{"compound": "La3Y13O24", "space_group": "C2", "system": "electrons", "method": "r2SCAN + SOC", "Seebeck coefficient at 300 K (doping 1e+18 per cm³) [μV/K]": -434, "Seebeck coefficient at 300 K (doping 1e+19 per cm³) [μV/K]": -242, "Seebeck coefficient at 300 K (doping 1e+20 per cm³) [μV/K]": -86, "Seebeck coefficient at 300 K (doping 1e+21 per cm³) [μV/K]": -6}
{"compound": "paraelectric LiNbO₃", "system": "conduction-band electrons", "method": "r2SCAN + SOC", "Seebeck coefficient at 900 K (doping 1e+18 per cm³) [μV/K]": -766, "Seebeck coefficient at 900 K (doping 1e+19 per cm³) [μV/K]": -567, "Seebeck coefficient at 900 K (doping 1e+20 per cm³) [μV/K]": -370, "Seebeck coefficient at 900 K (doping 1e+21 per cm³) [μV/K]": -177}
{"compound": "indium titanium oxide In₂TiO₅", "space_group": "Cmcm", "system": "conduction-band electrons", "method": "r2SCAN + SOC", "highest power factor over relaxation time (300 K) [×10¹⁰ W/(m K² s)]": 7.0, "highest power factor over relaxation time (600 K) [×10¹⁰ W/(m K² s)]": 17, "highest power factor over relaxation time (900 K) [×10¹⁰ W/(m K² s)]": 24}
{"compound": "lithium gallium sulfide LiGaS₂", "space_group": "Pna2₁", "system": "at 300 kelvin", "method": "DFT (r2SCAN)", "lattice thermal conductivity [W/(m K)]": 12, "isotopically pure lattice thermal conductivity [W/(m K)]": 12, "lattice thermal conductivity in 100 nm grains [W/(m K)]": 6.0, "lattice thermal diffusivity [mm²/s]": 6.7, "isochoric heat capacity [MJ/(m³ K)]": 1.79, "heat capacity weighted anharmonic linewidth percent of frequency": 0.87, "experiment": "thermal conductivity = 9.108 W/(m K) (along b, 296.7 K, laser flash)"}